Crystal	Space group	Case	Functional	Remark	Result	measured
monoclinic ordered Ba0.375Sr0.625Si2	Pm, no. 6	-	r2SCAN	-	mass per unit volume 3.260 g/cm³; average distance from each atom to its closest neighbor 2.699 Å; lattice parameter a 8.950 Å; b lattice parameter 6.560 Å; unit-cell edge length c 11.27 Å; conventional unit-cell parameter β 90.11 deg	-
cubic AlAuTi	F-43m, no. 216	-	PET-OMAD-S (machine-learned potential)	-	GH 64.84 GPa; Young's modulus (Voigt–Reuss–Hill average) 167.4 GPa; elastic constant C11 198.4 GPa; elastic constant C12 101.2 GPa; elastic constant C44 78.64 GPa; ν_VRH 0.291	-
monoclinic Ag2Ga2SSe3	C2, no. 5	+1.6% equibiaxial strain in (001), other strain components zero	PBEsol	-	strain energy 4.921 meV atom⁻¹; direction-averaged in-plane stress σip (positive for tension) 2.061 GPa	-
SrAg5	F-43m	-	r2SCAN+SOC	-	average volume per atom 20.8 Å3/atom	SrAg5 (P6/mmm): volume 21.47 Å³/atom (diffraction)
orthorhombic BiIn2O6Sb	Pmn2_1, no. 31	-1% [001] uniaxial strain	r2SCAN	-	lattice parameter a 8.100 Å; b lattice parameter 6.130 Å; unit-cell edge length c 5.464 Å; mass per unit volume 8.035 g/cm³; average distance from each atom to its closest neighbor 2.107 Å; shortest Bi nearest-neighbour distance 2.144 Å	-
trigonal Al5As3InP3	P3m1, no. 156	(0001) in-plane biaxial strain of -2%	GFN1-xTB (tight binding)	-	strain energy 7.513 meV atom⁻¹; direction-averaged in-plane stress σip (positive for tension) -2.779 GPa	-
orthorhombic F3Li2Rb	Immm, no. 71	-	DD-r2SCANH+SOC	-	theoretical Eg^dir 13.32 eV	-
hexagonal Al6Hf2Y	P6/mmm, no. 191	-	PBEsol	-	average volume per atom 18.2 Å3/atom	-
tetragonal HfN4Nb2Ta	P4mm, no. 99	-	HSE06	doubtful: it includes the strain energy of another functional's geometry	formation energy -1.20 eV per atom	-
tetragonal CoRu5W2	I4/mmm, no. 139	-	HSE06	-	theoretical energy band gap 0.00 eV	-
orthorhombic Cl3FRb2V	Immm, no. 71	-	LDA	not the ground state	total magnetic moment per atom 0.43 μ_B/atom	-
orthorhombic Mg3Pd6TiZr2	Immm, no. 71	-	EAM (force field)	-	transverse acoustic velocity vT in polycrystalline form 2.135 km/s; Debye temperature from elastic constants 274.6 K	-